How well do first-principles methods describe C10H4F2 (P21/c)?

Volume. Calculations give 10.74 Å³/atom with r2SCAN+rVV10. Experiment gives 11.49 Å³/atom (180 K, diffraction).